Compound	Symmetry	Case	Theory	Remark	Result	measured
orthorhombic Nb (niobium)	Cccm, orthorhombic	(001) facet, 7.2-Å-thick slab	r2SCAN meta-GGA	-	DOS within ~0.2 eV of EF 1.386 states/eV per atom	-
trigonal CsScMnBr₆	P312, trigonal	(112̄0) facet, 13.6-Å-thick slab	r²SCAN+rVV10	doubtful: it includes the strain energy of another functional's geometry	surface energy σ 0.2 J/m^2	-
tetragonal Mn₂FePdCo₂	P4mm, tetragonal	-	DFT (PBEsol)	-	total magnetic moment per atom 2.1 μ_B/atom	-
3R-calcium digermanide	-	(112̄0) facet, 9.9-Å-thick slab	DFT-LDA	doubtful: it includes the strain energy of another functional's geometry	surface energy σ 1.1 J/m^2	-
Bi2Sb2S3Te3	P2/m	sheet, 1 layer	HSE06+D3	-	computed direct gap Eg,dir 0.771 eV	-
orthorhombic TaVSi	Pnma, orthorhombic	(001) facet, 7.8-Å-thick slab	SCAN+rVV10	-	DOS within ~0.2 eV of EF 0.657 states/eV per atom	-
monoclinic Sn₂GeS₂Se₄	C2/m, monoclinic	freestanding sheet, 2L	HSE06+D3	-	electron affinity 5.2 eV	-
tetragonal Ta₅Ga₃	I4/mcm, tetragonal	-	DFT (PBEsol)	-	enthalpy of formation -0.3 eV per atom	formation enthalpy = -226.4 kJ/mol (powder, direct synthesis calorimetry at 1373 K)
tetragonal In₅N₂P₂Sb	I4̄m2, tetragonal	-	HSE06 hybrid DFT	doubtful: it includes the strain energy of another functional's geometry	enthalpy of formation 0.1 eV per atom	-
Ti2S3	R-3	-	r²SCAN+SOC	-	DOS within ~0.4 eV of EF 0.601 states/eV per atom	-
orthorhombic TiVGe	Pnma, orthorhombic	(001) facet, 8.0-Å-thick slab	r2SCAN meta-GGA	-	average nearest-neighbor distance 2.531 Å; height difference between the highest and lowest nuclei in the film 6.402 Å; minimum nearest-neighbour distance 2.492 Å	-
monoclinic Co₈NiPt₂	Cm, monoclinic	-	PET-OMat-S (machine-learned potential)	-	bulk modulus B0 131 GPa	-
TiSTe	P2/m	-	HSEsol	-	DOS within ~0.4 eV of EF 0.205 states/eV per atom	-
tetragonal Mg₅HfAg₄	P4/mmm, tetragonal	-	DFT (PBEsol)	-	DOS within ~0.2 eV of EF 0.464 states/eV per atom	-
fluorite-type platinum dialuminide	Fm3̄m, cubic	Ge_Pt defect, 1 out of 16	DFT (PBEsol)	-	DOS within ~0.4 eV of EF 0.366 states/eV per atom	-
hexagonal Zr₆FeAl₂	P6̄2m, hexagonal	-	r2SCAN meta-GGA	-	DOS within ~0.4 eV of EF 0.965 states/eV per atom	-
monoclinic SrLaCuSe₃	P2₁/m, monoclinic	(010) facet, 8.2-Å-thick slab	HSE06 hybrid DFT	-	electron affinity 2.7 eV	-
1T-vanadium diselenide	-	-	HISS	-	max. atomic spin moment ms 1.831 Bohr magnetons	-
tetragonal LaRhP	I4₁md, tetragonal	(110) facet, 7.2-Å-thick slab	DFT (PBEsol)	-	DOS within ~0.2 eV of EF 0.477 states/eV per atom	-
orthorhombic SrSnS₂	Pmn2₁, orthorhombic	V_Sn⁰ defect, 32 atoms per supercell	DFT (PBEsol)	doubtful	computed largest eigenvalue gap in the neighborhood of the Fermi level 0.424 eV	-
Zn3SeTe2	P63mc	-	HSE06 hybrid DFT	-	unit-cell parameter a 4.236 Å; unit-cell edge length c 20.86 Å; density 5.434 g/cm3; average nearest-neighbor distance 2.562 Å; minimum nearest-neighbour distance 2.473 Å	-
monoclinic ScBr₂I	C2/m, monoclinic	-	r²SCAN+D3(BJ)-ATM+SOC	doubtful: it includes the strain energy of another functional's geometry	enthalpy of formation -2.0 eV per atom	-
orthorhombic SrMg₂AsP	Cmmm, orthorhombic	-	TPSS	-	enthalpy of formation -0.9 eV per atom	-
monoclinic Y₂ZnO₄	C2/m, monoclinic	Hf_Y defect (site 2 of 2), 1 out of 8	PET-OMat-S (machine-learned potential)	-	ΔE_sub 0.6 eV	-